How well do first-principles methods describe K4Mn3F12 (I41/amd)?

Volume: experiment: 14.97 Å³/atom (diffraction) | calculated: r2SCAN+U 14.98 Å³/atom